Calculated properties

## Cs2Cu2ThS4 [C2/m]
DFT-r2SCAN results
formation energy: -1.43 eV per atom

## CdGeO3 ilmenite
DFT-HSE06 results
formation energy: -1.48 eV per atom

## Ac2Ni2Cl [R-3m]
r²SCAN+rVV10 results
formation energy: -0.97 eV per atom

## delafossite AgInO2 [R-3m]
HSE06+D3 results
formation energy: -1.08 eV per atom

## hexagonal TaB2
DFT-r2SCAN results
formation energy: -0.68 eV per atom
experimental value: formation enthalpy = -188.7 kJ/mol, or -0.6519 eV/atom (298 K, fluorine bomb calorimetry)

## Zr4CuO2 [No. 166]
DFT-r2SCAN results
formation energy: -1.55 eV per atom

## CuAlTeS [No. 24]
DFT-HSE06 results
formation energy: -0.69 eV per atom

## Ce2RhGe3 [No. 25]
DFT-r2SCAN results
formation energy: -0.86 eV per atom

## Ti3NiC [Cmcm]
DFT-r2SCAN results
formation energy: -0.60 eV per atom

## AgZn2BO4 [I-4]
DFT-r2SCAN results
formation energy: -1.54 eV per atom

## Pt8H [No. 216], treated as non-magnetic
DFT-r2SCAN results
formation energy: 0.07 eV per atom

## Ga8Ge [Fmmm]
r²SCAN+rVV10 results
formation energy: 0.12 eV per atom

## Sr14Nb6O29 [P1], no spin
DFT-HSE06 results
formation energy: -2.97 eV per atom

## Sc3Te [No. 63]
r²SCAN+rVV10 results
formation energy: -0.70 eV per atom

## Pr4CuS3 [No. 166]
DFT-r2SCAN results
formation energy: -1.72 eV per atom

## Ba3O2 [I41md]
r²SCAN+rVV10 results
formation energy: -2.18 eV per atom

## Ho8Cr7SbO32 [No. 23]
r²SCAN+U results
formation energy: -2.79 eV per atom

## LiTl3O2 [C2/m]
vdW-DF-cx results
formation energy: -0.90 eV per atom

## Ba2CdSe3 [No. 62]
DFT-PBEsol results
formation energy: -1.60 eV per atom

## Mg4Te3Se [P-43m]
r²SCAN+rVV10 results
formation energy: -1.12 eV per atom

## CsCl-type LiPd [No. 221]
DFT-r2SCAN results
formation energy: -0.39 eV per atom

## Fe4CoAl [No. 123]
DFT-r2SCAN results
formation energy: -0.13 eV per atom

## Sr2Ir2Ge [No. 15]
DFT-r2SCAN results
formation energy: -0.56 eV per atom

## Pr2Ni2Tl [No. 65]
DFT-r2SCAN results
formation energy: -0.38 eV per atom